1. L11 NiCu: PBEsol+SOC (remark: doubtful) net magnetic moment 0.00 μB per atom
2. Cd2Fe in Cmcm: rMS-RPBEl net magnetic moment 0.89 μB per atom
3. GaInMo2O6 in Pm: PBEsol net magnetic moment 0.37 μB per atom
4. Pt2Mn3 in P4/mmm: WC (remark: not the ground state; doubtful) net magnetic moment 1.80 μB per atom
5. InAu2PdCo in P3m1: LDA (remark: not the ground state) net magnetic moment 0.37 μB per atom
6. Cu2NiRh in Pmm2: PBEsol net magnetic moment 0.19 μB per atom
7. MnS2 in R-3m: rev-vdW-DF2+SOC net magnetic moment 0.98 μB per atom
8. MnCo2Sn in Fm-3m, +1.12% shear strain between [110] and [001]: PBEsol+SOC net magnetic moment 1.26 μB per atom [measured: unstrained MnCo2Sn (Fm-3m): saturation moment per atom = 1.27 μB (saturation magnetisation)]
9. Mn2Ge in P63/mmc, +0.5% biaxial strain in the (0001) plane: PBEsol net magnetic moment 1.37 μB per atom
10. GdIr2Ga2 in I4/mmm, +2% uniaxial strain along [001]: PBEsol net magnetic moment 1.42 μB per atom
11. Ni3CoRh2Ti2 in Fmmm: r2SCAN net magnetic moment 0.29 μB per atom
12. B20 MnSi in P213, (001) biaxial strain, ε = +0.75%: r2SCAN net magnetic moment 1.02 μB per atom [measured: unstrained MnSi (B20, P213): saturation moment per atom = 0.2 μB (spontaneous moment per Mn; helimagnetic in zero field)]